DFT results

Within DFT (PBE), Ga5AlP6 (P3m1) (-0.5% uniaxial strain along [1-100]) is found to have a calculated smallest direct gap of 1.377 eV.

Within PBEsol+D3(BJ), boron thiophosphate (BPS4) (I222) (+3.6% biaxial strain in the (001) plane) is found to have a calculated smallest direct gap of 1.597 eV. Experimentally, unstrained BPS4 (alloy, Ibam) has a band gap of 3.3 eV (UV-vis-NIR spectroscopy).

In3GaBN5 (R3m) was studied in SCAN, where its calculated smallest direct gap equals 0.350 eV.

HgAsNI2 (Amm2) (at 1.5 GPa) was studied in vdW-DF-cx, where its calculated smallest direct gap equals 1.188 eV.

MgZnO2 (P3m1) (+3.6% biaxial strain in the (0001) plane) was studied in LDA (VWN), where its calculated smallest direct gap equals 1.627 eV. Measurements on MgZnO2 (alloy, P63mc) find a band gap of 4.5 eV (film).

Within hybrid DFT (HSE06), Sc2In3AlN6 (Pm) (+2% uniaxial strain along [100], other dimensions held) is found to have a calculated smallest direct gap of 2.717 eV.

InGaAs2 (P3m1) (-1% biaxial strain in the (0001) plane) was studied in r²SCANh, where its calculated smallest direct gap equals 0.322 eV. In experiments on Ga0.5In0.5As (alloy, F-43m), the band gap is 0.72 eV (polycrystal, 300 K, direct, n = 5e16 to 2.5e18 cm-3, photoconductivity).

Within RPBE, SiO2 (Cc) (at 6 GPa) is found to have a calculated smallest direct gap of 6.375 eV. As measured, SiO2 (P42/mnm) at ambient pressure has an optical gap of 8.75 eV (single crystal, 290 K, optical absorption threshold).

CdZnTe2 (P3m1) (at 6 GPa) was studied in DFT (PBEsol), where its calculated smallest direct gap equals 1.018 eV.

MoSeTe (P-6m2) was studied in GW (G0W0@PBE), where its calculated smallest direct gap equals 0.995 eV.

KTlTeCl6 (P42/mmc) was studied in DFT (PBE), where its calculated smallest direct gap equals 2.499 eV.

Within HSE06@PBE, NaLiTa2O6 (Pmm2) is found to have a calculated smallest direct gap of 4.196 eV.

CsRbCd2F6 (Fm-3m) was studied in mBJ, where its calculated smallest direct gap equals 6.281 eV.

Within HSE06@PBE, HfZr2GeO8 (P-4m2) is found to have a calculated smallest direct gap of 2.246 eV.

Within hybrid DFT (HSE06), Sn6S5Se (Amm2) (at 1 GPa) is found to have a calculated smallest direct gap of 0.306 eV.

Ba4PbTi5O15 (P4/mmm) was studied in DFT (PBEsol), where its calculated smallest direct gap equals 1.909 eV.